{"compound": "CoPdNi4", "space_group": "P3m1", "system": "+2.4% strain applied along the [11-20] axis", "method": "r2SCAN", "V/N [Å3/atom]": 11.5}
{"compound": "SrBa", "space_group": "Pm-3m", "method": "HSE06", "V/N [Å3/atom]": 62.0}
{"compound": "Na2MgZrSe4", "space_group": "P2/m", "system": "(010) plane strained biaxially by +0.5%", "method": "MACE-MPA-0 (machine-learned potential)", "V/N [Å3/atom]": 23.8}
{"compound": "Hf2InC", "space_group": "R3m", "method": "PBEsol", "V/N [Å3/atom]": 17.2}
{"compound": "Nb5Cr", "space_group": "Cmmm", "system": "(010) plane strained biaxially by -3.6%", "method": "HSE12s", "V/N [Å3/atom]": 16.7}
{"compound": "Ga2InAsSb2", "space_group": "Imm2", "system": "+4.5% uniaxial strain along [001]", "method": "PBEsol", "V/N [Å3/atom]": 28.9}
{"compound": "TiGaAl2", "space_group": "I4/mmm", "method": "LDA", "V/N [Å3/atom]": 15.0}
{"compound": "cubic Fe3O4", "system": "P = 15 GPa", "expt.": "Fe3O4 (Fd-3m) at ambient pressure: volume 10.60 Å³/atom (298 K, diffraction)", "method": "PBEsol", "remark": "doubtful: the run may have ended in a false, metastable or unconverged electronic or spin state", "V/N [Å3/atom]": 8.8}
{"compound": "TiAuZn", "space_group": "P4mm", "method": "PBEsol", "V/N [Å3/atom]": 15.5}
{"compound": "Ga2B2AsBi3", "space_group": "C2", "method": "HSE06", "V/N [Å3/atom]": 23.3}
{"compound": "BeZnSi2Sb2P2", "space_group": "C2", "method": "PBEsol", "V/N [Å3/atom]": 21.3}
{"compound": "BaLa2O4", "space_group": "Cmcm", "method": "HSEsol", "V/N [Å3/atom]": 17.8}